Task: estimate the GW (G0W0 from PBE) result for SnPbO<sub>3</sub> (#38) (biaxially strained by -3.6% in the (001) plane).
Answer: calculated E<sub>gap</sub> 3.28 eV
Experimentally, unstrained SnPbO3 (Fd-3m) has a band gap of 2.8 eV (powder, UV-vis diffuse reflectance).

Task: estimate the PBE result for a nanosheet of MnTiCl<sub>6</sub> (biaxially strained in plane by +1.2%).
Answer: electron affinity (EA) 5.55 eV

Q: What does MACE-MPA-0+D3(BJ) (machine-learned potential) give for Ce<sub>2</sub>CdSnO<sub>6</sub> (#146) (remark: without LO-TO splitting)?
A: The maximum zone-center phonon frequency (no LO-TO splitting) is 595 cm⁻¹.

Q: What does PBEsol+SOC give for diamond (carbon)?
A: The cell volume per atom is 5.6 Å3/atom.
Experiment gives it a volume of 5.67 Å³/atom (313 K, diffraction).

Task: estimate the r2SCAN result for B<sub>5</sub>P<sub>3</sub>Sb<sub>2</sub> (#160).
Answer: mass per unit volume 4.574 g cm⁻³, mean nearest-neighbor separation 2.007 angstrom, cell parameter a 3.418 angstrom, unit-cell parameter c 42.05 angstrom and average of the 4 shortest interatomic distances from the Sb site 2.196 angstrom

Q: What does MACE-MPA-0 (machine-learned potential) give for GePN<sub>3</sub> (#38)?
A: The formation energy is -0.21 eV per atom.

Q: What does PBEsol give for Ba<sub>2</sub>SrTi<sub>3</sub>O<sub>9</sub> (#8) (remark: doubtful: it includes the strain energy of another functional's geometry)?
A: The formation energy is -3.20 eV per atom.

Q: What does PBEsol give for Pt<sub>6</sub>TeSe<sub>5</sub> (#155) (remark: doubtful: it includes the strain energy of another functional's geometry)?
A: The formation energy is -0.04 eV per atom.

Q: What does PET-OMAD-S (machine-learned potential) give for HfNb (R-3m)?
A: The cell volume per atom is 19.7 Å3/atom.

Q: What does r2SCAN give for orthorhombic bismuth niobate?
A: The cell volume per atom is 14.0 Å3/atom.
Measurements on it find a volume of 13.83 Å³/atom (diffraction).

Q: What does HSE06 give for a nanosheet of PTeAsSe<sub>2</sub> (uniaxial strain ε<sub>yy</sub> = +1.5%, y in-plane and ⊥ shortest lattice vector) (remark: doubtful: the k-points may have missed a band edge, or a crossing of bands)?
A: The valence band maximum below the vacuum level is 4.97 eV.

Task: estimate the r2SCAN result for BAl<sub>3</sub>Sb<sub>4</sub> (#25).
Answer: density of states within about 0.2 eV of the Fermi energy 0.244 states/eV per atom

Q: What does r2SCAN give for PtZrP<sub>2</sub> (#129) (remark: without LO-TO splitting)?
A: The maximum zone-center phonon frequency (no LO-TO splitting) is 339 cm⁻¹.

Task: estimate the PBEsol result for MgZnAl<sub>4</sub>O<sub>8</sub> (#216).
Answer: effective mass of electrons 0.36 mₑ

Q: What does GFN1-xTB (tight binding) give for VN (vanadium nitride) (#194)?
A: The cell volume per atom is 7.8 Å3/atom.
Experiment gives VN (Fm-3m) a volume of 8.82 Å³/atom (293 K, diffraction).

Task: estimate the GW (G0W0 from PBE) result for 1T-tin diselenide (#164) (under uniaxial strain of +1.5% in the [11-20] direction, other dimensions fixed).
Answer: calculated E<sub>gap</sub> 0.71 eV
Experiment gives SnSe2 (P-3m1) a band gap of 1.03 eV (n-type).